Crystal, Symmetry, System, Theory, Remark, Result, experimental value
amorphous oxide with a metal composition of In:Ga:Zn = 2:1:1, -, "O atom (neighbours Zn at 1.93 Å (which has 4 O), Zn at 1.95 Å (4 O), In at 2.14 Å (6 O), Ga at 2.16 Å (5 O); 3.12 Å from the defect) at an O vacancy (charge 0; the missing O was bonded to 1 Ga and 2 Zn; nearest metals Ga at 1.6 Å, Zn at 1.6 Å, Zn at 2.8 Å, Zn at 3.0 Å and Zn at 3.3 Å), broadening of 1 eV, energy axis shifted so the ZnO peak matches experiment", r2SCAN with half a core hole, such values missed their lab check; a learned potential made the glass, "E_onset (O K-edge, σ = 0.25 Mb) 531.93 eV; O K-edge XAS intensity-weighted average energy (IWAE, 528–548 eV) 538.83 eV; energy position of peak 1 of 2 in the O K-edge X-ray absorption near-edge structure 535.1 eV; energy of the 2nd of 2 peaks in the O K-edge XANES 539.3 eV", -
wurtzite gallium mononitride, P63mc, "substitutional Mo on the Ga site (MoGa), +3 charge state, 1 × 10²⁰ defects per cm³, excluding scattering by free carriers, isotropic average", PBEsol (partly with r2SCAN force constants) + T-matrix and Boltzmann transport, "the same calculation in r2SCAN missed its lab check on dopants that give free carriers; the defect's scattering is probably a little low; from a small supercell, whose images affect the defect strongly", LTC at room temperature with a 20 nm boundary MFP 14.4 W/(m K); LTC at room temperature with a 100 nm boundary MFP 30.0 W/(m K); LTC at room temperature with a 1000 nm boundary MFP 60.9 W/(m K), -
ditantalum boride, I4/mcm, -, rev-vdW-DF2, has imaginary modes, mean atomic volume 14 Å3/atom, volume 13.56 Å³/atom (diffraction)
phosphosilicate glass with one P to eight Si (modelled as Si32P4O74), -, "reaction Si-O + HCl → Si-Cl + H-O of one molecule with one Si-O bond, at the bond with the lowest transition state found", rev-vdW-DF2 on r2SCAN+rVV10 geometries, "barely checked against measurements; the glass is a bond-switching model; probably about 0.2 eV too low, to judge by coupled cluster on molecules", activation barrier ΔE‡ referenced to the molecule's most stable precursor state at the bond 0.92 eV, -
bare β-Si3N4(0001), -, "surface Si atom (bonded to 3 N, and to O of the adsorbate; 0.2 Å below the adsorbate-free surface's top heavy atom) beside reacted acetic acid (split into C2H3O (on N and Si) and OH (on Si)), coverage 0.67 per nm²", r2SCAN+rVV10, "the surface is metastable, as it has a lower form; other products may be lower", shortest Si-N bond distance 1.72 Å; largest bonded Si–N distance 1.81 Å; Si(surface)-O(adsorbate) bond distance 1.60 Å, -
clean Ta(110) surface, -, "reaction BuSH → SH* + C4H9* (BuSH = butanethiol), supercell area 1.23 nm², p_gas = 10 Pa", transition-state theory on optB88-vdW//r2SCAN+rVV10, r2SCAN+rVV10 missed its lab check on sticking probabilities; a lower path may exist; with estimated vibrations, "log10 of the first-order rate constant for reaction of the adsorbed species, in s⁻¹, at 250 °C 6.2", -
gaseous GaC2H9N2 in the saturated vapor over solid Ga2(C2H7N2)2H4 (C2H7N2 has SMILES CN(C)[NH-]), -, "molecular crystal, space group Cc, 2 formula units per primitive cell", r2SCAN-D4//rev-vdW-DF2, "the same calculation in rev-vdW-DF2 missed its lab check on differences between like compounds; melting and decomposition are ignored; this method overstates metal-organics' vapor pressures, on average over tenfold", mol. frac. at temp. where VP is 1 Torr 4.2e-08, -
low-density amorphous InGaZnO4 (5.24 g/cm³), -, "O atom (bonded to 2 Ga and 1 Zn; 3.52 Å from the defect) at interstitial H (charge -1; as H on metal; nearest metals In at 1.8 Å, In at 1.9 Å, Zn at 2.6 Å, Ga at 2.8 Å and In at 3.4 Å)", DFT (r2SCAN), "not checked against measurements; a learned potential made the glass; usually not the lowest form at this charge; includes a lasting rearrangement of the glass; without the cell's charged background, about 0.2 eV higher per unit of positive charge; with the core hole its sign may differ", "initial-state O 1s binding energy relative to the average for oxygen in the defect-free film -0.12 eV; O 1s BE shift (initial state only, same atom, defective minus pristine) -0.05 eV", -